Calculated properties

Formula & Symmetry & Case & Theory & Remark & Result & expt. \\
\hline
Sn$_4$Se$_3$S & Cm, monoclinic & - & rVV10 & - & highest phonon frequency at q = 0 for the cell used in the calculation 215.5 cm⁻¹; E$_{mix}$ (ref. SnS and SnSe, both P21/m) 3.307 meV per atom & - \\
La$_3$LuS$_6$ & P3m1, trigonal & - & DFT (PBEsol) & - & elastic modulus C$_{13}$ 54.91 GPa; elastic modulus C$_{33}$ 61.07 GPa; elastic modulus C$_{44}$ 42.41 GPa; polycrystalline Poisson's ratio ν (Hill average) 0.367; polycrystalline P-wave velocity 4.111 km s⁻¹; polycrystalline transverse sound velocity 1.884 km s⁻¹ & - \\
ZrNbAl$_4$ & F$\bar{4}$3m, cubic & (001) biaxial strain, ε$_∥$ = +1%, ε$_⊥$ = 0 & optB86b-vdW & - & electronic density of states near the Fermi level (within about 0.2 eV) 0.396 states/eV per atom; E$_{strained}$ − E$_{unstrained}$ 3.234 meV per atom; mean in-plane stress σ$_∥$ (positive = tensile) 3.085 GPa & - \\
K$_2$CdF$_6$ & Fm$\bar{3}$m, cubic & keeping the Rb$_2$CdF$_6$ lattice & DFT (LDA) & doubtful: a missing or small moment may come from starting with too little spin, or none & calculated band-gap energy 0.00 eV & - \\
Ti3FeRh2 & P4/mmm & - & PET-OMat-S (machine-learned potential) & - & K$_0$ 180 GPa & - \\
MgZnSe$_2$ & R$\bar{3}$m, rhombohedral & - & DFT (PBEsol) & - & elastic modulus C$_{33}$ 133.3 GPa; elastic modulus C$_{44}$ 33.57 GPa; polycrystalline Poisson's ratio ν (Hill average) 0.291; polycrystalline P-wave velocity 4.755 km s⁻¹; polycrystalline transverse sound velocity 2.580 km s⁻¹; θ$_D$ from elastic constants 319.6 K & - \\
W$_3$Te$_2$S$_4$ & P1, triclinic & - & LAK & - & calculated band-gap energy 1.11 eV & - \\
MgMoAu2 & P4/mmm & - & PET-OMat-S (machine-learned potential) & - & elastic modulus C$_{44}$ 79.67 GPa; polycrystalline Poisson's ratio ν (Hill average) 0.359; polycrystalline P-wave velocity 3.759 km s⁻¹; polycrystalline transverse sound velocity 1.760 km s⁻¹; θ$_D$ from elastic constants 229.2 K & - \\
Pt$_2$AuZn & Pmm2, orthorhombic & - & rSCAN & doubtful: it includes the strain energy of another functional's geometry & enthalpy of formation -0.22 eV atom⁻¹ & - \\
Ba$_2$CaMgN$_8$ & C2, monoclinic & - & hybrid DFT (HSE06) & - & calculated band-gap energy 0.00 eV & - \\
CaZrBi$_2$ & R$\bar{3}$m, rhombohedral & - & HSE12s & - & lowest ω$_{opt}$(Γ) (< 0 if imaginary) 87.58 cm⁻¹ & - \\
Al$_6$N$_5$As & P31m, trigonal & - & DFT (PBEsol) & - & electron effective mass m* 0.26 m0 & - \\
Ru$_2$Cu$_3$ & I4/mmm, tetragonal & - & DFT (PBEsol) & - & K$_0$ 225 GPa & - \\
IrPdO$_2$ & R$\bar{3}$m, rhombohedral & - & HISS+SOC & - & volume per atom 12.4 Å³/atom & - \\
ZrInSe & P4/nmm, tetragonal & - & hybrid DFT (HSE06) & - & calculated band-gap energy 0.00 eV & - \\
Ta$_2$O$_5$ & Pmmn, orthorhombic & - & MN15 & - & calculated minimum direct band gap 6.197 eV & Ta2O5 (Amm2): band gap 4.0 eV (powder, diffuse reflectance) \\
CsNaZnS$_2$ & I$\bar{4}$m2, tetragonal & - & PBEsol0 & - & volume per atom 24.8 Å³/atom & - \\
AlPTeSe$_3$ & P1, triclinic & - & DFT (PBEsol) & - & hole effective mass m$_h$* harmonically averaged over directions 0.723 m0; VRH shear modulus G 12.13 GPa; Young's modulus (Voigt–Reuss–Hill average) 30.47 GPa; polycrystalline Poisson's ratio ν (Hill average) 0.256; polycrystalline P-wave velocity 2.923 km s⁻¹ & - \\
zinc blende InSb & - & -1% strain applied along the [110] axis & DFT (LDA) & - & volume per atom 33.6 Å³/atom & unstrained InSb (F-43m): volume 33.85 Å³/atom (diffraction) \\
La$_2$Pd$_2$GeAs & P$\bar{6}$m2, hexagonal & at 4 GPa & DFT (r2SCAN) & - & lattice parameter a 4.333 Å; cell parameter along the c axis 8.094 Å; D$_{calc}$ 8.054 g cm⁻³; mean nearest-neighbour distance 2.736 Å; minimum distance from La to its nearest neighbors 3.206 Å; longest La bond length in the first coordination shell 3.229 Å & - \\
HfTaB$_4$ & P6/mmm, hexagonal & keeping the HfZrB$_4$ lattice & AM05 & - & electronic density of states near the Fermi level (within about 0.2 eV) 0.233 states/eV per atom & - \\
Cu4Ag & C2/m & - & r2SCAN+rVV10+SOC & - & volume per atom 12.5 Å³/atom & - \\
W$_2$TaNbC$_4$ & Pmmm, orthorhombic & - & hybrid DFT (HSE06) & - & calculated band-gap energy 0.00 eV & - \\
InAl$_2$N$_3$ & I$\bar{4}$m2, tetragonal & at 20 GPa & DFT (PBEsol) & - & calculated minimum direct band gap 2.178 eV & - \\
LaIrAu & P$\bar{6}$m2, hexagonal & - & DFT (PBEsol) & doubtful: the cell is unstable against strain in DFT & elastic modulus C$_{11}$ 136.0 GPa; elastic modulus C$_{12}$ 212.0 GPa; elastic modulus C$_{13}$ 77.50 GPa; elastic modulus C$_{33}$ 101.0 GPa; elastic modulus C$_{44}$ 23.45 GPa & - \\
Hf$_2$CoN & Cmcm, orthorhombic & -0.8% strain applied along the [010] axis & DFT (r2SCAN) & - & lattice parameter a 3.135 Å; unit-cell parameter b 15.66 Å; cell parameter along the c axis 4.477 Å; D$_{calc}$ 12.99 g cm⁻³; mean nearest-neighbour distance 2.313 Å; minimum distance from Co to its nearest neighbors 2.492 Å & - \\
YFeOSe$_2$ & C2/m, monoclinic & - & SevenNet-0 (machine-learned potential) & - & VRH shear modulus G 31.49 GPa; Young's modulus (Voigt–Reuss–Hill average) 84.66 GPa; highest phonon frequency at q = 0 for the cell used in the calculation 490.6 cm⁻¹; polycrystalline Poisson's ratio ν (Hill average) 0.344; polycrystalline P-wave velocity 4.684 km s⁻¹; polycrystalline transverse sound velocity 2.284 km s⁻¹ & - \\
3R-TaSe$_2$ & - & sheared by +3% between the [1$\bar{1}$00] and [11$\bar{2}$0] axes & r2SCAN+D3(BJ) & - & lowest ω$_{opt}$(Γ) (< 0 if imaginary) 140.0 cm⁻¹ & - \\
CoAu & P4/nmm & - & WC & - & net magnetic moment μ 0.84 μB per atom & - \\
CsCl-type PdIn & - & +0.75% strain applied along the [111] axis & hybrid DFT (HSE06) & - & volume per atom 17.6 Å³/atom & - \\
LiCd$_2$GaS$_4$ & I$\bar{4}$2m, tetragonal & +1.5% equibiaxial strain in (001) & SCAN & - & calculated minimum direct band gap 2.427 eV & - \\
In$_3$Al$_2$AsSb$_4$ & R3m, rhombohedral & - & DFT (PBEsol) & - & lowest ω$_{opt}$(Γ) (< 0 if imaginary) 27.44 cm⁻¹ & - \\